First-principles data

| compound | symmetry | theory | remark | enthalpy of formation [eV per atom] | measured |
|---|---|---|---|---|---|
| InGa2AlP4 | Pm | DFT (LDA) | doubtful: it includes the strain energy of another functional's geometry | -0.4 | - |
| Zn5HgSe2Te4 | P3m1 | PET-MAD-S 1.6 (machine-learned potential) | - | -0.6 | - |
| FeCoPt<sub>2</sub> | Fm-3m, cubic | DFT-PBEsol | not the ground state | 0.0 | - |
| InSbNAs | P3m1, trigonal | DFT-r2SCAN | - | 0.3 | - |
| Cs3AuTe | P63/mmc | DFT-PBE | doubtful: it includes the strain energy of another functional's geometry | -0.5 | - |
| ordered Hf<sub>0.5</sub>Ti<sub>0.5</sub>O<sub>2</sub> | P2<sub>1</sub>/m, monoclinic | DFT-r2SCAN | - | -3.6 | HfTiO4 (orthorhombic alpha-PbO2 type, disordered, Pbcn): formation enthalpy -2034 kJ/mol (powder, 298 K, oxide-melt solution calorimetry with tabulated oxide enthalpies) |
| ordered CdS<sub>0.8</sub>Se<sub>0.2</sub> | R3m, rhombohedral | DFT (LDA) | doubtful: it includes the strain energy of another functional's geometry | -0.6 | - |
| ordered AlP<sub>0.375</sub>As<sub>0.625</sub> | Pm, monoclinic | PET-OMat-S (machine-learned potential) | - | -0.5 | - |